Simulation summary

Within DFT (r2SCAN), H|Si3|Br at −2.6% strain with 5×10¹² electrons per cm² is found to have an energy-gap Stark shift of -58 meV.

W7B2 (Cmmm) was studied in DFT (r2SCAN), where its ρ equals 17.87 g/cc, its E_hull (compound itself excluded from the hull) equals 16 meV/atom and its Fermi-level density of states equals 0.45 per eV per atom.

LaTi2Rh (Cmcm) was studied in DFT (r2SCAN), where its ρ equals 6.51 g/cc, its E_hull (compound itself excluded from the hull) equals 60 meV/atom, its cohesive energy equals 5.12 eV atom⁻¹ and its Fermi-level density of states equals 0.74 per eV per atom.

Within r²SCAN+rVV10, As4TeSe5 (P21) is found to have an E_f of -0.12 eV atom⁻¹.

Within HSE (32% exact exchange) with Kumagai-Oba charge correction, C in Al33Ga13B2N48 at −2% strain is found to have a (+/−) CTL depth of 1.03 eV and a Franck-Condon ionization energy of 2.65 eV.

copper aluminum telluride (Cmmm) was studied in DFT (r2SCAN), where its magnetic moment equals 0.00 μB per atom.

Within our DFT code and PySCF (periodic CASCI), Cs2KGaF6 doped with trivalent chromium is found to have a ²E level of 1.960 eV, a Stokes shift of the ⁴T_2 emission of 0.469 eV and an emission energy Eem of 1.371 eV.

K4Li2BiSb (Pmma) was studied in HSE06+D3, where its computed smallest direct band-gap energy Eg,dir equals 1.34 eV, its ρ equals 3.13 g/cc and its E_hull (compound itself excluded from the hull) equals 61 meV/atom.

Within DFT (r2SCAN), ThCu2P2 (P-3m1) is found to have a magnetic moment of 0.00 μB per atom.

Within hybrid DFT (HSE06), rubidium tetrachloroplatinate (P4/mmm) is found to have a computed smallest direct band-gap energy Eg,dir of 3.50 eV.

Within DFT (r2SCAN), CaBiO2I (Cmcm) is found to have an E_f of -2.00 eV atom⁻¹.

Within r²SCAN+rVV10, CsBaBi (P4/nmm) is found to have a V/N of 53.8 Å^3/atom.

Within DFT (PBE), WIr (P4/mmm) is found to have an E_f of -0.29 eV atom⁻¹.

copper monoselenide (F-43m) was studied in DFT (r2SCAN), where its ρ equals 5.88 g/cc, its cohesive energy equals 3.40 eV atom⁻¹ and its Fermi-level density of states equals 0.811 per eV per atom. Measurements on CuSe (P63/mmc) find a cohesive energy of 603 kJ/mol, or 3.12 eV per atom (heats of formation). Measurements on CuSe (klockmannite, P63/mmc) find a density of 5.99 g/cm³ (natural mineral).

the strontium defect in GaN was studied in VASP (PBE+U), where its Et − Ev equals 0.9905 eV, its hole capture barrier ΔEb equals 0.154 eV, its log₁₀ Cp equals -7.11 cm³/s and its DLTS peak position equals 452 K.

Within DFT (r2SCAN), the (001) surface of Ho3Ir3Ga8 (Immm) is found to have an E_vac − EF of 4.04 eV.

AcUO4 (C2/m) was studied in DFT (r2SCAN) (remark: the magnetic order is undecided), where its magnetic moment equals 0.17 μB per atom.

Within an estimate of Eu²⁺'s light (r²SCAN+U ΔSCF and a learned potential's force constants, scaled to measurement), rubidium tetrathiophosphate (Pnma) is found to have an estimated photon energy of the 5d–4f luminescence of divalent europium of 2.18 eV.

Within DFT (PBE), LiPtGa2(1 1 0) (Fm-3m) is found to have an E_vac − EF of 4.11 eV.

Within DD-r²SCANH with spin-orbit coupling, LiCuO2 (Cmme) is found to have a DD-r²SCANH direct–fundamental gap difference Eg,dir − Eg of 0.48 eV.

K3NaMo2O8 (C2/c) was studied in DFT (r2SCAN), where its V/N equals 16.9 Å^3/atom. Measurements on it find a volume of 17.14 Å³/atom (290 K, diffraction).

InP (dopant: C, doping level: 4×10¹³/cm³, strain: +0.6%) was studied in VASP (r²SCAN), where its binding energy Eb equals 37.1 meV and its root-mean-square radius equals 2.70 nm.

the anion-first AlInAs2-on-Al3InAs2Sb2 heterojunction at a strain of −2% was studied in our DFT code (LDA) (remark: positive if it keeps its carrier in the second material), where its valence-band lineup equals 0.243 eV and its conduction-band offset ΔEc equals -0.243 eV.

Cu4ZrS4 (I-42m) was studied in r²SCAN+rVV10, where its V/N equals 18.1 Å^3/atom.

Within DFT (PBEsol), dipotassium molybdate (Fddd) is found to have an E_f of -2.14 eV atom⁻¹. In the lab, K2MoO4 (C2/m) shows a formation enthalpy of -1498.7 kJ/mol (298 K).

Within DFT (PBE), LaPd(2 1 1) (Pm-3m) is found to have an E_vac − EF of 2.81 eV.

Ti4N5 (I4/m) was studied in DFT (r2SCAN), where its V/N equals 10.2 Å^3/atom.

Cs3KF4 (Pm-3m) was studied in hybrid DFT (HSE06), where its computed smallest direct band-gap energy Eg,dir equals 7.04 eV.

Ba3AsO (Pnma) was studied in r²SCAN+rVV10, where its E_f equals -1.74 eV atom⁻¹.

Within r²SCAN+rVV10, CaAuP (P63/mmc) is found to have a ρ of 7.24 g/cc, an E_hull (compound itself excluded from the hull) of -90 meV/atom, a cohesive energy of 4.19 eV atom⁻¹ and a Fermi-level density of states of 0.06 per eV per atom.

Within r²SCAN+rVV10, GaGe14VO32 (Cmmm) is found to have a ρ of 6.13 g/cc, an E_hull (compound itself excluded from the hull) of 12 meV/atom and a cohesive energy of 5.20 eV atom⁻¹.

Within HSE06+D3, CrCl2 (C2/m) is found to have a magnetic moment of 0.00 μB per atom.